DFT results

compound, symmetry, system, measured, method, largest single-site spin moment (m_max) [μ_B]
lithium copper tungsten oxide Li₂CuW₂O₈, P1̄, +3% uniaxial strain along [100], "Li2CuW2O8 (P-1): ordered moment 0.65 μB (for Cu, at 1.5 K, by neutron diffraction, on a polycrystal)", PBE+U, 0.754
BiVS4, P2/m, +0.75% uniaxial strain along [010], -, LDA, 0.005
Mn₂AsPSe₆, -, free-standing 2D crystal, -, PBEsol, 3.642
TiTaO4, Cmmm, -, -, HSEsol, 0.734
Nb4CrSi3, I4/mcm, -, -, PBE, 0.000
chromium nitride, I4/mmm, -, "CrN (phase not stated): ordered moment 2.36 μB (for Cr, 4.2 K, low-temperature distorted phase, neutron diffraction)", SCAN, 2.507
titanium vanadium oxide Ti₃VO₈, P4̄m2, -, -, PBE, 0.803
K₂CoC₂O₆, Fdd2, -, -, PBE+U, 2.690